Calculated properties

When HfNb<sub>2</sub>Mn<sub>3</sub> (P4/mmm, #123) is calculated with PBEsol, the bulk modulus B is 214 GPa.

When IrCuGa<sub>4</sub> (P4/mmm, #123) is calculated with HSE06, the bulk modulus B is 111 GPa.

When CoRhPt<sub>4</sub>Al<sub>6</sub> (I4/mmm, #139) is calculated with PET-OMat-S (machine-learned potential), the bulk modulus B is 152 GPa.

We ran PET-OMat-S (machine-learned potential) on LaPtNiSn (R3m, #160) and found that its bulk modulus B is 85 GPa.

When ordered HgS<sub>0.25</sub>Se<sub>0.5</sub>Te<sub>0.25</sub> (Amm2, #38) is calculated with PBEsol, the bulk modulus B is 50 GPa.

When Cs<sub>2</sub>AuH<sub>5</sub> (I4mm, #107) is calculated with PBEsol, the bulk modulus B is 12 GPa.

When ordered Cd<sub>0.75</sub>Zn<sub>0.25</sub>Se<sub>0.25</sub>Te<sub>0.75</sub> (Cm, #8) is calculated with r²SCAN, the bulk modulus B is 44 GPa.

We ran PET-OMat-S+D3(BJ) (machine-learned potential) on MgHgZn2Se4 (I-42m) and found that its bulk modulus B is 55 GPa.

We ran PET-OMAD-S (machine-learned potential) on Sc<sub>2</sub>Se<sub>3</sub> (scandium(III) selenide) (R-3, #148) and found that its bulk modulus B is 45 GPa.

We ran MACE-MPA-0 (machine-learned potential) on Nb<sub>4</sub>VMo (P-3m1, #164) and found that its bulk modulus B is 185 GPa.

We ran SevenNet-l3i5 (machine-learned potential) on MoPd<sub>4</sub> (I4/m, #87) and found that its bulk modulus B is 175 GPa.

We ran PBEsol on TiPtCu (P4/nmm, #129) and found that its bulk modulus B is 184 GPa.

We ran PBEsol on ordered AgInZrTe<sub>1.5</sub>Se<sub>1.5</sub> (Pm, #6) and found that its bulk modulus B is 34 GPa.

We ran PBEsol on In<sub>5</sub>Ga<sub>2</sub>As<sub>3</sub>P<sub>4</sub> (R3m, #160) and found that its bulk modulus B is 64 GPa.

When KGeP (P63mc) is calculated with PBEsol, the bulk modulus B is 40 GPa.

We ran PBEsol on Ta2Nb2AsN3 (Pmm2) and found that its bulk modulus B is 285 GPa.

When wurtzite boron phosphide (P6<sub>3</sub>mc, #186) is calculated with PBEsol, the bulk modulus B is 170 GPa. In the lab, BP (cubic zinc-blende, F-43m) shows a bulk modulus of 179 GPa (single crystal, 300 K, single-crystal synchrotron XRD in diamond anvil cell).

We ran PET-OMAD-S (machine-learned potential) on HfSn2GeO8 (Cmm2) and found that its bulk modulus B is 203 GPa.

We ran MACE-MPA-0 (machine-learned potential) on Cu<sub>2</sub>PbGe<sub>3</sub>As<sub>6</sub> (P1, #1) and found that its bulk modulus B is 54 GPa.

We ran PBEsol on Ti<sub>2</sub>N<sub>2</sub>O (I4/mmm, #139) and found that its bulk modulus B is 180 GPa.

When YSc<sub>3</sub>S<sub>6</sub> (Cm, #8) is calculated with rVV10, the bulk modulus B is 40 GPa.

We ran PBEsol on TlPS<sub>2</sub>TeSe (P1, #1) and found that its bulk modulus B is 20 GPa.

We ran PBEsol on WInO<sub>4</sub> (C2/m, #12) and found that its bulk modulus B is 207 GPa.

When CaZn3Ge (I4mm) is calculated with PET-OMat-S (machine-learned potential), the bulk modulus B is 57 GPa.